{"formula": "MgGa2SiN4 (100) surface", "sg": "I-42m", "case": "11.4 Å thin film", "xc": "N12", "remark": "doubtful: it includes the strain energy of another functional's geometry", "surface energy [J/m²]": 3.26}
{"formula": "U4ReOsAl6", "sg": "P-3m1", "xc": "LDA (VWN)", "remark": "doubtful: it includes the strain energy of another functional's geometry", "energy of mixing from U2OsAl3 and U2ReAl3 in the P63/mmc structure [meV/atom]": 1.159}
{"formula": "K3Na2I5 (010) surface", "sg": "Immm", "case": "13.7 Å thin film", "xc": "HISS", "remark": "doubtful: it includes the strain energy of another functional's geometry", "surface energy [J/m²]": 0.08}
{"formula": "Hf4S7Se", "sg": "Cm", "case": "sheet, 2 layers", "xc": "MS0", "electron affinity [eV]": 5.09}
{"formula": "In6AlPSb6", "sg": "P1", "xc": "HISS", "calculated widest gap near the Fermi level [eV]": 1.153, "calculated gap between filled and empty levels [eV]": 1.153}
{"formula": "YPSe4", "case": "2D form", "xc": "TASK", "ionization potential [eV]": 6.43}
{"formula": "Ta2CrS6", "sg": "C2/m", "case": "neutral missing S atom (V(S)) (next to 2 Cr and 1 Ta), 36-atom supercell, referenced to the pure elements", "xc": "SevenNet-0 (machine-learned potential)", "remark": "doubtful: it includes the strain energy of another functional's geometry", "defect formation energy [eV]": 1.85}
{"formula": "AuCu2SbS4", "sg": "Fmm2", "xc": "DFT-PBEsol", "density of states within about 0.4 eV of the Fermi level [states/eV per atom]": 0.315}
{"formula": "MnP-type nickel monosilicide", "xc": "DFT-PBEsol", "volume [Å³ per atom]": 11.8, "experiment": "volume = 12.10 Å³/atom (diffraction)"}
{"formula": "nickel phosphorus triselenide", "sg": "C2/m", "case": "2D form, 1-layer slab", "xc": "r²SCAN+rVV10", "remark": "not the ground state", "electron affinity [eV]": 4.67}
{"formula": "Ti2NbAl9", "sg": "Immm", "case": "neutral Ti vacancy, 36-atom cell, from the pure elements", "xc": "DFT-HSE06", "remark": "doubtful: it includes the strain energy of another functional's geometry", "defect formation energy [eV]": 2.60}
{"formula": "K2SrZn2Se4", "sg": "C2/m", "xc": "DFT-r2SCAN", "volume [Å³ per atom]": 28.5}